Computed values

With DFT-PBEsol, we obtain for antifluorite magnesium methanide (-2.4% uniaxial deformation along [001]) a volumetric mass density of 2.584 g/cc, a mean nearest-neighbour (NN) spacing of 2.330 Å, a shortest bond length from C to its first coordination sphere of 2.330 Å, a longest C–X distance (X = first-shell neighbor) of 2.330 Å and an average lateral strain of 0.027 %. Experimentally, unstrained Mg2C (cubic, Fm-3m) has a density of 2.503 g/cm³.

Calculations on orthorhombic LiC [Immm] ((100) biaxial strain, ε = -1.5%) with DFT (LDA) yield a volume of 10.7 Å³/atom. As measured, unstrained LiC (Immm) has a volume of 11.99 Å³/atom (diffraction).

Calculations on CrMoN2 [P4/mmm] with SevenNet-l3i5 (machine-learned potential) yield a C11 of 362.2 GPa, a C12 of 432.9 GPa, a C13 of 175.4 GPa, a C33 of 536.5 GPa and a C44 of -14.21 GPa.

Calculations on tetragonal barium aluminum tantalate [P4/mmm] ((100) biaxial strain, ε = -2%) with HSE06@PBE yield a calculated bandgap of 2.72 eV.

Calculations on monoclinic TaNbAs2 [Pm] with PET-OMAD-S (machine-learned potential) yield a formation enthalpy of -0.01 eV/atom.

Calculations on hexagonal Ta3SnO6 [P6_3/mcm] with MACE-MPA-0 (machine-learned potential) yield a lowest optical-branch frequency at the BZ center (negative for an imaginary mode) of -42.10 cm^-1.

With PET-OMat-S (machine-learned potential), we obtain for FeNiSn2 [P6/mmm] (remark: without LO-TO splitting) a top zone-centre optical mode of 262 cm^-1.

Calculations on rhombohedral BaMgC2O6 [R-3m] ((10-10) biaxial strain, ε = +0.75%) with DFT-r2SCAN yield a hole conductivity effective mass (directional harmonic mean) of 1.868 m₀.

With DFT-PBE, we obtain for delta-H3AlO3 ((001) biaxial strain, ε = +1%) a volume of 7.0 Å³/atom. In the lab, unstrained H3AlO3 (P21/c) shows a volume of 7.39 Å³/atom (diffraction).

Calculations on monoclinic Li4Zn2SiGeO8 [Pm] with DFT-r2SCAN (remark: doubtful: it includes the strain energy of another functional's geometry) yield a formation enthalpy of -2.27 eV/atom.

With DFT-PBE, we obtain for La2FeAlO6 [P4/mmm] a density of states N(E) averaged over approximately EF ± 0.2 eV of 0.258 states/eV per atom and a spin polarization near EF of -57.64 %.

With PET-OMat-S (machine-learned potential), we obtain for monoclinic TiVO4 [Pc] (strained +2.25% in shear between [001] and [010]) an E_strain of 1.631 meV/atom and a shear stress of 3.063 GPa.